PdSe2 (Pa-3) / MACE-MPA-0 (machine-learned potential) / atomic volume: 20.4 Å³/atom [experiment: PdSe2 (Pbca): volume = 21.20 Å³/atom (diffraction)]
BiFeO6PbSr (F-43m), at a pressure of 4 GPa / DFT (PBEsol) / N(E) within ~0.2 eV of EF: 0.237 states/eV per atom / spin polarisation of the electronic states near the Fermi level: -82.25 % / maximum local spin moment: 2.207 μ_B
HgTe (P63/mmc) / DFT (r2SCAN) (remark: doubtful: it includes the strain energy of another functional's geometry) / ΔHf: -0.03 eV per atom [experiment: HgTe (F-43m): formation enthalpy = -7.6 kcal/mol (298 K)]
CoInNi (P63/mmc), at a pressure of 8 GPa / MACE-MPA-0 (machine-learned potential) / atomic volume: 13.4 Å³/atom
AlBNAs (P3m1) / hybrid DFT (HSE06) / calculated minimum direct band gap: 1.237 eV
Ba2TiSnO6 (P4/mmm), +1.2% uniaxial strain along [001] / DFT (PBE) / calculated band gap: 1.70 eV
Mg2Pt (Fm-3m) / DFT (PBE) / wavenumber of the lowest-lying optical phonon at the Brillouin zone centre (negative if imaginary): 192.8 cm⁻¹
Si6Ta2W (C222) / MACE-MPA-0 (machine-learned potential) / compression modulus: 277 GPa
In3BP4 (P-43m) / GLLB-SC / hole conductivity effective mass (directional harmonic mean): 0.506 m_0
BaO6SrTi2 (Fm-3m), ε_[110] = -1%, uniaxial / DFT (r2SCAN) / calculated minimum direct band gap: 2.196 eV [experiment: BaO6SrTi2 (alloy, Pm-3m): smallest direct gap = 3.96 eV (film, optical transmittance)]
ordered GaSe0.25S0.75, 2D sheet, +1.6% in-plane uniaxial strain perpendicular to the shortest lattice vector, other dimensions fixed / DFT (r2SCAN) / E_strained − E_unstrained: 1.716 meV/atom / uniaxial stress (tension positive): 1.341 N/m
GeN4Si2 (Cc), (001) in-plane biaxial strain of +1% / DFT (PBEsol) (remark: doubtful) / hole conductivity effective mass (directional harmonic mean): 1.302 m_0 / E_strained − E_unstrained: 2.658 meV/atom
4H-Ge, (0001) in-plane biaxial strain of +2.4% / TPSS (remark: without LO-TO splitting) / highest Γ-point phonon frequency: 275 cm⁻¹ [experiment: unstrained Ge (diamond, Fd-3m): highest zone-centre phonon = 300.6 cm⁻¹ (Raman)]
Li8O6Pb (R-3) / DFT (PBE) / wavenumber of the lowest-lying optical phonon at the Brillouin zone centre (negative if imaginary): 168.6 cm⁻¹
AgZn (P4/mmm), [110]–[001] shear strain: +3% / PET-MAD-S 1.6 (machine-learned potential) / E_strained − E_unstrained: 2.635 meV/atom / σ_shear: 1.818 GPa
WMoS4 (P-6m2), +0.75% biaxial strain in the (0001) plane / PBE+D3(BJ) / E_strained − E_unstrained: 1.759 meV/atom / mean biaxial stress (tension positive): 2.134 GPa
TiNb3Al2C2 (P-3m1), +2% biaxial strain in the (0001) plane / DFT (PBE) / unit-cell parameter a: 3.156 Å / c-axis length: 27.44 Å / crystal density: 5.674 g/cm3 / mean distance to the closest neighbouring atom: 2.352 Å / minimum distance from Ti to its nearest neighbors: 2.140 Å / maximum first-shell Ti–neighbour separation r_max: 2.140 Å
CoIr2PtSi4 (Pm) / DFT (PBE) / crystal density: 11.06 g/cm3 / mean distance to the closest neighbouring atom: 2.379 Å / unit-cell parameter a: 5.446 Å / unit-cell edge length b: 3.381 Å / c-axis length: 6.126 Å / ∠(a, c) of the conventional cell: 90.53 °
Pb3SeO6 (Cmcm) / rVV10 / conduction-band effective mass: 0.65 m_0
AuCuSn8 (C222), (001) in-plane biaxial strain of -0.5% / DFT (PBE) / atomic volume: 25.2 Å³/atom
BrCu2N2P (P-6m2), fixed Cu2VN2Br cell / DFT (LDA) / N(E) within ~0.2 eV of EF: 0.269 states/eV per atom
HfO6Zr2 (Immm) / DFT (PBEsol) / unit-cell parameter a: 3.572 Å / unit-cell edge length b: 5.052 Å / c-axis length: 10.71 Å / crystal density: 7.848 g/cm3 / mean distance to the closest neighbouring atom: 2.180 Å
AsCl5Mg4 (P-62m) / DFT (PBEsol) / ΔHf: -1.47 eV per atom
MgCdZnO3 (P3m1) / DFT (LDA) / ΔHf: -1.81 eV per atom
PbSnO2 (P4mm) / DFT (LDA) / calculated minimum direct band gap: 1.845 eV
NiO6Sr2Te (I4/m) / DFT (PBEsol) / atomic volume: 12.3 Å³/atom [experiment: NiO6Sr2Te (C2/m): volume = 12.33 Å³/atom (diffraction)]
NbS4V, 2D sheet, uniaxial strain of +2% parallel to the shortest primitive vector / DFT (LDA) (remark: doubtful) / electron work function: 6.16 eV
AlO4Ta (Cmmm) / DFT (PBE) / calculated minimum direct band gap: 1.859 eV
AuKO5 (Ibam) / DFT (PBE) / crystal density: 4.246 g/cm3 / mean distance to the closest neighbouring atom: 1.755 Å / unit-cell parameter a: 7.793 Å / unit-cell edge length b: 9.833 Å / c-axis length: 12.90 Å / average nearest-neighbor distance at the 2-coordinate O site: 1.579 Å
MgN4Si2Zn (Pc), [010]–[001] shear strain: +3.6% / DFT (PBE) / E_strained − E_unstrained: 4.810 meV/atom / σ_shear: 3.998 GPa
LaNbO4 (I41/a), (001) in-plane biaxial strain of -1% / DFT (PBE) / unit-cell parameter a: 5.375 Å / c-axis length: 11.83 Å / crystal density: 5.748 g/cm3 / mean distance to the closest neighbouring atom: 1.975 Å / minimum distance from O to its nearest neighbors: 1.872 Å / maximum first-shell O–neighbour separation r_max: 1.872 Å [experiment: unstrained LaNbO4 (monoclinic, C2/c): density = 5.906 g/cm³ (powder, X-ray density, XRD unit cell)]
AuInO (Cmme) / DFT (PBEsol) (remark: doubtful) / unit-cell edge length b: 8.485 Å / c-axis length: 4.494 Å / average nearest-neighbor distance at the 2-coordinate Au site: 2.014 Å